First-principles data

Calculations on the (010) surface of Ta2O5 in Cmmm (19.4 Å film) with AM05 yield an electron affinity (EA) of 4.59 eV. Experimentally, Ta2O5 (phase not stated) has an electron affinity of 3.3 eV.
Calculations on Al_Ca⁰ in BaCaAl₄ in #47 (24-atom host supercell) with DFT-r2SCAN yield an average DOS within approximately ±0.4 eV of the Fermi level of 0.441 states/eV per atom.
With DFT-r2SCAN, we obtain for a (100) slab of lautite (CuAsS) in #62 (d_slab = 22.3 Å) (remark: doubtful: the gap is so narrow that the bands may be crossed or inverted) a theoretical minimum vertical band gap of 0.382 eV.
With MACE-MPA-0+D3(BJ) (machine-learned potential), we obtain for K₂ClBr in #166 an atomic volume of 33.1 Å3/atom.
Calculations on L12-ordered Fe₃Pt with PW91 yield an average DOS within approximately ±0.2 eV of the Fermi level of 1.032 states/eV per atom, a degree of spin polarisation around E_F of -59.54 % and a largest atomic spin magnetic moment of 2.687 μB. In the lab, it shows an ordered moment of 2.7 μB (for Fe).
With SevenNet-l3i5 (machine-learned potential), we obtain for Sn₃PbTe₄ in #221 an incompressibility of 38 GPa.
Calculations on La2HfZrO7 in Imma with MACE-MPA-0 (machine-learned potential) yield a G_H of 84.52 GPa, a VRH Young's modulus of 217.0 GPa, a maximum zone-centre phonon frequency ω_max of the modelled cell of 717.5 cm-1, a ΔH_mix relative to La₂Zr₂O₇ (Fd-3m) and La₂Hf₂O₇ (Fd-3m) of -0.824 meV atom⁻¹, a Poisson's ratio ν_H in the Hill approximation of 0.284 and a polycrystalline longitudinal sound velocity of 6.387 km s⁻¹.
With PW91, we obtain for a (110) slab of B20 PtAl in #198 (d_slab = 10.4 Å) an average DOS within approximately ±0.2 eV of the Fermi level of 0.360 states/eV per atom.
With rev-vdW-DF2, we obtain for Ge₂NI in #31 (remark: without LO-TO splitting) a top zone-centre optical mode of 607 cm-1.
Calculations on a (111) slab of nickel in #225 (d_slab = 4.1 Å) with DFT-PBEsol (remark: doubtful: it includes the strain energy of another functional's geometry) yield a specific surface energy of 2.29 J m⁻². As measured, Ni (Fm-3m) has a mean surface energy of 1.9 J/m² (solid-vapour, near melting point).
Calculations on a (100) slab of Cd₂Zn₃Se₄Te in #44 (d_slab = 4.2 Å) with DFT (LDA) (remark: doubtful: it includes the strain energy of another functional's geometry) yield a specific surface energy of 0.37 J m⁻².
With r2SCAN+rVV10, we obtain for S_Cl in calcium chloride in #166 (substitution level 1/32) a total magnetization of the cell of 1 μB and a largest atomic spin magnetic moment of 0.642 μB.
With DFT-PBE, we obtain for FeCo3PtNi3 in P4mm an average DOS within approximately ±0.4 eV of the Fermi level of 1.069 states/eV per atom, a degree of spin polarisation around E_F of -63.07 % and a largest atomic spin magnetic moment of 2.816 μB.
With DFT-PBEsol, we obtain for V_Pt⁰ in Re₂RuPtSi₂ in #31 (24-atom host supercell) an average DOS within approximately ±0.4 eV of the Fermi level of 0.613 states/eV per atom.
With DFT (LDA), we obtain for V_Zr⁰ in ZrNi₅ in #216 (24-atom host supercell) (remark: doubtful) an average DOS within approximately ±0.4 eV of the Fermi level of 1.361 states/eV per atom.
Calculations on a (001) slab of sanmartinite (zinc tungstate) (d_slab = 12.3 Å) with MS2 (remark: doubtful: it includes the strain energy of another functional's geometry) yield a specific surface energy of 1.14 J m⁻².
With WC, we obtain for GeSn₄SiN₈ in #6 (remark: doubtful: it includes the strain energy of another functional's geometry) a ΔH_mix relative to GeSi₅N₈ (Pm) and GeSn₅N₈ (Pm) of 44.45 meV atom⁻¹.
With DFT-PBE, we obtain for a (11-20) slab of hexagonal tungsten carbide in #187 (d_slab = 8.8 Å) an average DOS within approximately ±0.2 eV of the Fermi level of 0.397 states/eV per atom.
Calculations on V_Mg⁰ in MgTaNbO₆ in #113 (36-atom cell, chemical potentials of the pure elements) with SevenNet-0 (machine-learned potential) yield a formation enthalpy of 8.28 eV.
Calculations on Ge_C⁰ (site 2 of 2) in Si₄C₃Ge in #38 (32-atom host supercell) with DFT-r2SCAN yield an average DOS within approximately ±0.4 eV of the Fermi level of 0.113 states/eV per atom.
Calculations on the (0001) surface of alpha-quartz SiO2 in P3221 (11.0 Å film) with HSE06@PBE yield an electron affinity (EA) of 4.22 eV. In experiments on SiO2 (amorphous), the electron affinity is 0.9 eV (298 K).
With HSE06@PBE, we obtain for a (11-20) slab of zinc silicon nitride in #160 (d_slab = 4.5 Å) an IP of 6.51 eV.
With rSCAN, we obtain for Sn_Si⁰ (site 3 of 3) in SnSiC₂ in #156 (36-atom host supercell) a theoretical maximum bandgap in the neighbourhood of the Fermi energy of 1.389 eV and a theoretical electronic gap between occupied and empty levels of 1.389 eV.
Calculations on a (0001) slab of CuZn₃ in #194 (d_slab = 8.6 Å) with DFT-PBEsol yield an average DOS within approximately ±0.2 eV of the Fermi level of 0.266 states/eV per atom.
Calculations on Sc₃Al₂InN₆ in #8 with DFT-r2SCAN yield a harmonic mean of the directional hole effective masses of 0.444 m_0.
With DFT-PBEsol, we obtain for a (010) slab of In₂GaAlP₄ in #8 (d_slab = 4.0 Å) an electron affinity (EA) of 3.76 eV.
Calculations on tin monosulfide in #62 with DFT-PBEsol yield an a of 11.14 Å, a b lattice parameter of 3.988 Å, a lattice constant c of 4.230 Å, a D_calc of 5.331 g/cm³, a mean distance to the closest neighbouring atom of 2.625 Å and a shortest nearest-neighbor distance of 2.625 Å. Measurements on it find a = 11.4, b = 4.091, c = 4.21 Å (diffraction, on the paper's own axes) and a density of 5.22 g/cm³ (orthorhombic, 298 K).
Calculations on a (110) slab of chalcopyrite cadmium germanium arsenide (d_slab = 4.3 Å) with DFT-PBE yield an electron affinity (EA) of 4.36 eV.
Calculations on V_H⁰ in a sheet of Si₃H (32-atom host supercell) with HSE06@PBE yield a theoretical electronic gap between occupied and empty levels of 0.972 eV, a total magnetization of the cell of 1 μB and a largest atomic spin magnetic moment of 0.221 μB.
Calculations on CuSe2 in Pnnm with DFT-PBEsol yield an E_form of -0.11 eV/atom. Measurements on CuSe2 (Pnnm) find a formation enthalpy of -43.1 kJ/mol (at 298 K, by calorimetry).
With DFT-PBEsol, we obtain for V_Li⁰ in ilmenite-type lithium metaarsenate in #148 (40-atom cell, chemical potentials of the pure elements) (remark: doubtful: it includes the strain energy of another functional's geometry) a formation enthalpy of 5.66 eV.
Calculations on a (0001) slab of epsilon-indium sulfide (d_slab = 11.9 Å) with r2SCAN+rVV10 yield an IP of 7.12 eV.